Calculated properties

Formula	Symmetry	Method	Result	lab value
CaWON2	Pmc21	HSE	calculated minimum direct band gap 2.64 eV; calculated band gap including spin-orbit coupling 2.39 eV; calculated lowest direct bandgap including spin-orbit interaction 2.61 eV	-
PbInPuCl6	P-31c	r2SCAN+rVV10	calculated minimum direct band gap 1.12 eV; calculated band gap including spin-orbit coupling 0.94 eV	-
Sr2Ag2TeSF2	P4mm	HSE	calculated minimum direct band gap 1.90 eV; calculated band gap including spin-orbit coupling 1.70 eV; calculated lowest direct bandgap including spin-orbit interaction 1.70 eV	-
Cr2ZrO8	Pmn2_1	r²SCAN	calculated minimum direct band gap 2.69 eV	-
(NH4)2SO4	Pnma	r2SCAN+rVV10	calculated minimum direct band gap 5.82 eV	-
InN	F-43m	GW (G₀W₀@HSE06)	calculated minimum direct band gap 0.61 eV; QP weight at the VBM 0.71; renormalisation factor Z at the conduction-band minimum 0.76	band gap = 0.61 eV (zincblende, direct)
half-Heusler TiIrSb	-	HSE	calculated minimum direct band gap 2.54 eV; calculated band gap including spin-orbit coupling 1.59 eV; calculated lowest direct bandgap including spin-orbit interaction 2.44 eV	smallest direct gap = 2.4 eV (powder, diffuse reflectance), optical gap = 2.4 eV (diffuse reflectance)
K6MgBr8	Fm-3m	HSE	calculated minimum direct band gap 5.46 eV; calculated band gap including spin-orbit coupling 5.29 eV; calculated lowest direct bandgap including spin-orbit interaction 5.29 eV	-
GdYH2Br4	P-6m2	HSE	calculated minimum direct band gap 4.60 eV	-
C10H7F3O3	P-1	r2SCAN+rVV10	calculated minimum direct band gap 2.95 eV	-
CsCeHgS3	Cmcm	HSE	calculated minimum direct band gap 2.90 eV	-
KLiBeH4	P2_1/m	HSE	calculated minimum direct band gap 6.21 eV; calculated band gap including spin-orbit coupling 6.19 eV	-
CdSiO3	C2/c	HSE	calculated minimum direct band gap 4.63 eV; calculated band gap including spin-orbit coupling 4.45 eV	CdSiO3 (P21/c): band gap = 5.1 eV (powder, 10 K, synchrotron UV-VUV luminescence excitation edge)
Sr3TeO6	R-3	HSE	calculated minimum direct band gap 4.70 eV; calculated band gap including spin-orbit coupling 4.55 eV; calculated lowest direct bandgap including spin-orbit interaction 4.70 eV	-
Zn2Sn2SbAs3	C2	HSE	calculated minimum direct band gap 0.52 eV; calculated band gap including spin-orbit coupling 0.40 eV; calculated lowest direct bandgap including spin-orbit interaction 0.40 eV	-
S8O	Pca2_1	HSE	calculated minimum direct band gap 3.29 eV; calculated band gap including spin-orbit coupling 3.19 eV	-